How well do first-principles methods describe AlB2-type TaB2?

### Young's modulus
| source | value | notes |
|---|---|---|
| GGA-PBEsol | 525.7 GPa | calculated |
| PBE0 | 541 GPa | calculated |
| r2SCAN+rVV10 | 516 GPa | calculated |
| LDA | 544 GPa | calculated |
| r²SCAN | 507 GPa | calculated |
| revTPSS | 528 GPa | calculated |
| vdW-DF3-opt2 | 491 GPa | calculated |
| GGA-PBE | 484 GPa | calculated |
| r2SCAN0 | 558 GPa | calculated |
| BEEF-vdW | 487 GPa | calculated |
| HSE | 531.2 GPa | calculated |
| LAK | 494 GPa | calculated |
| PBE+D3 | 523 GPa | calculated |
| SevenNet-0 (machine-learned potential) | 262.1 GPa | calculated |
| lab | 551 GPa | - |
| lab | 478 GPa | ceramic, 298 K, extrapolated to zero porosity |
| lab | 550 GPa | - |

### Resistivity at 300 K
| source | value | notes |
|---|---|---|
| GGA-PBEsol | 9.521 μΩ cm | calculated |
| r²SCAN | 11.7 μΩ cm | calculated |
| PBEsol with spin–orbit coupling | 10 μΩ cm | calculated |
| lab | 33 μΩ cm | 298 K |
| lab | 14 μΩ cm | - |
| lab | 32.5 μΩ cm | 298 K, probably sintered sample |
| lab | 37.4 μΩ cm | 293 K |

### Cohesive energy
| source | value | notes |
|---|---|---|
| RPA, on the r2SCAN structure | 7.08 eV/atom | calculated |
| r²SCAN | 7.46 eV/atom | calculated |
| r2SCAN+rVV10 | 7.68 eV/atom | calculated |
| GGA-PBE | 7.53 eV/atom | calculated |
| the RPA on formation and cohesion (on r2SCAN's orbitals) | 7.08 eV/atom | calculated |
| lab | 7.37 eV per atom | hexagonal, atomization energy from thermochemical data at 298 K |
| lab | 502.9 kcal/mol, or 7.269 eV per atom | derived from formation enthalpy at 298 K |

### Formation energy
| source | value | notes |
|---|---|---|
| GGA-PBEsol | -0.713 eV/atom | calculated |
| r2SCANh | -0.705 eV/atom | calculated |
| PET-OMat-S (machine-learned potential) | -0.643 eV/atom | calculated |
| r2SCAN+rVV10, corrected for spin-orbit coupling | -0.691 eV/atom | calculated |
| PBE0 | -0.721 eV/atom | calculated |
| GGA-PBE | -0.653 eV/atom | calculated |
| rev-vdW-DF2 | -0.685 eV/atom | calculated |
| vdW-DF3-opt2 | -0.661 eV/atom | calculated |
| HSE | -0.723 eV/atom | calculated |
| vdW-DF-cx | -0.693 eV/atom | calculated |
| PET-OMat (a learned potential that was trained on PBE), at its own relaxed structure and not DFT's | -0.643 eV/atom | calculated |
| r²SCAN | -0.679 eV/atom | calculated |
| rVV10 | -0.57 eV/atom | calculated |
| LDA | -0.719 eV/atom | calculated |
| lab | -209.2 kJ/mol, or -0.7227 eV/atom | formation enthalpy, hexagonal, 298 K |
| lab | -52 kcal/mol, or -0.752 eV/atom | formation enthalpy, AlB2 type, 298 K |
| lab | -209.3 kJ/mol, or -0.7231 eV/atom | formation enthalpy, hexagonal |

### Volume
| source | value | notes |
|---|---|---|
| MS-PBEl | 9.13 Å³/atom | calculated |
| MACE-MPA-0 (a learned potential that was trained on PBE), at its own relaxed structure and not DFT's | 9.22 Å³/atom | calculated |
| MS1 | 9.071 Å³/atom | calculated |
| r²SCAN | 9.114 Å³/atom | calculated |
| PBE0 | 9.06 Å³/atom | calculated |
| LDA | 8.85 Å³/atom | calculated |
| CHGNet 0.3.0 (machine-learned potential) | 9.287 Å³/atom | calculated |
| PW91 | 9.22 Å³/atom | calculated |
| BLYP | 9.5 Å³/atom | calculated |
| GGA-PBE | 9.222 Å³/atom | calculated |
| LAK | 9.309 Å³/atom | calculated |
| GGA-PBEsol | 9.05 Å³/atom | calculated |
| HSE | 9.067 Å³/atom | calculated |
| r2SCANh | 9.06 Å³/atom | calculated |
| lab | 8.81 Å³/atom | diffraction |

### Lattice constant c
| source | value | notes |
|---|---|---|
| optB88-vdW | 3.351 Å | calculated |
| LAK | 3.35 Å | calculated |
| HSE | 3.287 Å | calculated |
| GGA-PBE | 3.327 Å | calculated |
| LDA | 3.264 Å | calculated |
| MS2 | 3.346 Å | calculated |
| r²SCAN | 3.309 Å | calculated |
| PBE+D3 | 3.291 Å | calculated |
| GGA-PBEsol | 3.286 Å | calculated |
| PBE0 | 3.28 Å | calculated |
| r2SCAN+D4 | 3.292 Å | calculated |
| revPBE | 3.335 Å | calculated |
| r2SCAN-L | 3.334 Å | calculated |
| revPBE+D3 | 3.273 Å | calculated |
| lab | 3.265 Å | AlB2 type |
| lab | 3.241 Å | AlB2 type |
| lab | 3.3 Å | hexagonal |

### Debye temperature
| source | value | notes |
|---|---|---|
| r2SCAN+D3 | 655 K | calculated |
| HSE06+D3 | 697 K | calculated |
| optB88-vdW | 612 K | calculated |
| PET-OMat-S (machine-learned potential) | 637.7 K | calculated |
| LDA | 664 K | calculated |
| MACE-MPA-0 (machine-learned potential) | 665.8 K | calculated |
| HSE | 661.5 K | calculated |
| revPBE+D3 | 666 K | calculated |
| PBE0 | 668 K | calculated |
| revPBE | 621 K | calculated |
| r2SCAN0 | 678 K | calculated |
| r²SCAN | 649.4 K | calculated |
| GGA-PBEsol | 658 K | calculated |
| vdW-DF2 | 554 K | calculated |
| lab | 545 K | - |

### Lattice thermal conductivity at 300 K
| source | value | notes |
|---|---|---|
| r²SCAN | 51 W/(m K) | calculated |
| lab | 10.9 W/(m K) | thermal conductivity, AlB2 type |
| lab | 0.11 W/(cm K), or 11 W/(m K) | thermal conductivity |
| lab | 10.89 W/(m K) | thermal conductivity, hexagonal, 293 K |

### Lattice constant a
| source | value | notes |
|---|---|---|
| GGA-PBEsol | 3.087 Å | calculated |
| HSE | 3.076 Å | calculated |
| PBE0 | 3.093 Å | calculated |
| r²SCAN | 3.091 Å | calculated |
| r2SCAN+D4 | 3.086 Å | calculated |
| AM05 | 3.086 Å | calculated |
| GGA-PBE | 3.1 Å | calculated |
| BLYP | 3.104 Å | calculated |
| HSE06+D3 | 3.061 Å | calculated |
| HSEsol | 3.081 Å | calculated |
| revPBE+D3 | 3.066 Å | calculated |
| r2SCAN-L | 3.09 Å | calculated |
| LDA | 3.065 Å | calculated |
| vdW-DF3-opt2 | 3.09 Å | calculated |
| lab | 3.088 Å | AlB2 type, X-ray diffraction |
| lab | 3.078 Å | hexagonal |
| lab | 3.09 Å | C32 |

### Band gap
| source | value | notes |
|---|---|---|
| r²SCAN | 0.00 eV | calculated |
| LAK | 0.00 eV | calculated |
| GGA-PBE | 0.00 eV | calculated |
| LDA | 0.00 eV | calculated |
| revTPSS | 0.00 eV | calculated |
| PBE+rVV10L | 0.00 eV | calculated |
| optB86b-vdW | 0.00 eV | calculated |
| HSE | 0.00 eV | calculated |
| GGA-PBEsol | 0.00 eV | calculated |
| revPBE | 0.00 eV | calculated |
| MS1 | 0.00 eV | calculated |
| HSE12s | 0.00 eV | calculated |
| r2SCAN+rVV10 | 0.00 eV | calculated |
| rSCAN | 0.00 eV | calculated |
| lab | 0 eV | metallic, no gap |